Computed values

| Compound | Symmetry | System | Method | Remark | Highest optical phonon frequency at Γ [cm^-1] | experimental value |
|---|---|---|---|---|---|---|
| HfCo2 | Fd-3m | - | GGA-PBEsol | without LO-TO splitting | 327 | - |
| TbCd2Ga | Fm-3m | - | MACE-MPA-0 (machine-learned potential) | without LO-TO splitting | 129 | - |
| K<sub>5</sub>CuSb<sub>2</sub> | R-3m, rhombohedral | -1.2% biaxial strain in the (0001) plane | GGA-PBEsol | without LO-TO splitting | 245 | - |
| MgIr4O8 | R3m | - | MACE-MPA-0 (machine-learned potential) | without LO-TO splitting | 531 | - |
| Ge<sub>2</sub>Ga<sub>2</sub>O<sub>5</sub> | P-3m1, trigonal | - | rev-vdW-DF2 | without LO-TO splitting | 494 | - |
| TiTaCoAl<sub>5</sub> | P4/mmm, tetragonal | - | GGA-PBE | without LO-TO splitting | 364 | - |
| HfZr | P-6m2, hexagonal | at 1.5 GPa | MACE-MPA-0 (machine-learned potential) | without LO-TO splitting | 91 | - |
| α-Ti | P63/mmc | - | GFN1-xTB (tight binding) | without LO-TO splitting | 307 | - |
| ZrSiS | P4/nmm, tetragonal | +1.6% uniaxial strain along [100], other dimensions held | GGA-PBE | without LO-TO splitting | 326 | unstrained ZrSiS (tetragonal PbFCl-type, P4/nmm): highest zone-centre phonon = 347 cm⁻¹ (single crystal, 300 K, Raman spectroscopy) |
| MgZnPI | - | sheet, +2% uniaxial strain in its plane, at right angles to a shortest lattice vector | MACE-MPA-0+D3(BJ) (machine-learned potential) | without LO-TO splitting | 378 | - |
| HgS | P6<sub>3</sub>mc, hexagonal | +0.75% biaxial strain in the (0001) plane | WC | without LO-TO splitting | 290 | unstrained HgS (P3121): highest zone-centre phonon = 342 cm⁻¹ (Raman and infrared spectroscopy) |
| CdCl2-type CoCl<sub>2</sub> | R-3m, rhombohedral | +1.6% uniaxial strain along [11-20] | rVV10 | without LO-TO splitting | 247 | - |
| Cs<sub>2</sub>SnI<sub>6</sub> double perovskite | - | -3% biaxial strain in the (001) plane | r²SCAN | without LO-TO splitting | 165 | - |
| ScCu<sub>2</sub>GaO<sub>4</sub> | P-3m1, trigonal | - | GGA-PBE | without LO-TO splitting | 713 | - |
| YSc<sub>2</sub>Al<sub>3</sub>N<sub>6</sub> | C2/m, monoclinic | +2% biaxial strain in the (001) plane, other dimensions held | GGA-PBEsol | without LO-TO splitting | 666 | - |
| WZ InAs | - | -1.5% biaxial strain in the (0001) plane | PET-OMAD-S (machine-learned potential) | without LO-TO splitting | 215 | InAs (P63mc): highest zone-centre phonon = 217.2 cm⁻¹ (nanostructure, 78 K, Raman scattering) |
| CdO | F-43m, cubic | +0.75% biaxial strain in the (001) plane | LDA | without LO-TO splitting | 358 | unstrained CdO (rocksalt, Fm-3m): highest zone-centre phonon = 262 cm⁻¹ (infrared measurements) |
| InGaSe2 | P63mc | - | PET-OMat-S+D3(BJ) (machine-learned potential) | without LO-TO splitting | 261 | - |
| TiMo<sub>3</sub>N<sub>4</sub> | P2/m, monoclinic | - | PET-MAD-S 1.6 (machine-learned potential) | without LO-TO splitting | 540 | - |
| sulvanite Cu<sub>3</sub>NbS<sub>4</sub> | - | - | GGA-PBEsol | without LO-TO splitting | 433 | highest zone-centre phonon = 440 cm⁻¹ (infrared reflectivity) |
| Mg<sub>2</sub>SnSiAs<sub>4</sub> | C2, monoclinic | - | MACE-MPA-0 (machine-learned potential) | without LO-TO splitting | 364 | - |
| AlN | F-43m, cubic | on the lattice of GaN | GGA-PBEsol | without LO-TO splitting | 578 | AlN (F-43m): highest zone-centre phonon = 646 cm⁻¹ (film, infrared spectroscopic ellipsometry) |
| Sb<sub>2</sub>Te<sub>3</sub> | R-3m, rhombohedral | -0.5% biaxial strain in the (0001) plane | PET-MAD-S 1.6+D3(BJ) (machine-learned potential) | without LO-TO splitting | 181 | unstrained Sb2Te3 (rhombohedral, R-3m): highest zone-centre phonon = 165 cm⁻¹ (Raman spectroscopy) |
| BAlSb<sub>2</sub> | P3m1, trigonal | - | LDA | without LO-TO splitting | 555 | - |
| rock-salt TiC | Fm-3m | +1% uniaxial strain along [001] | MACE-MPA-0 (machine-learned potential) | without LO-TO splitting | 462 | - |
| Nb2N | P-3m1 | - | LDA | without LO-TO splitting | 560 | - |
| YBi<sub>2</sub>Pb | P4/mmm, tetragonal | - | PET-OMat-S (machine-learned potential) | without LO-TO splitting | 93 | - |
| BC8 Si | - | +2% biaxial strain in the (001) plane | GGA-PBE | without LO-TO splitting | 430 | unstrained Si (diamond, Fd-3m): highest zone-centre phonon = 520.2 cm⁻¹ (single crystal, 298 K, Raman scattering) |
| C15 ScAl<sub>2</sub> | - | - | WC | without LO-TO splitting | 484 | - |
| Cs<sub>3</sub>Na<sub>2</sub>Br<sub>5</sub> | I4/mmm, tetragonal | - | GGA-PBE | without LO-TO splitting | 144 | - |
| GaAl3Sb4 | Amm2 | - | GGA-PBEsol | without LO-TO splitting | 331 | - |
| Al3P2As | Cc | - | GFN1-xTB (tight binding) | without LO-TO splitting | 402 | - |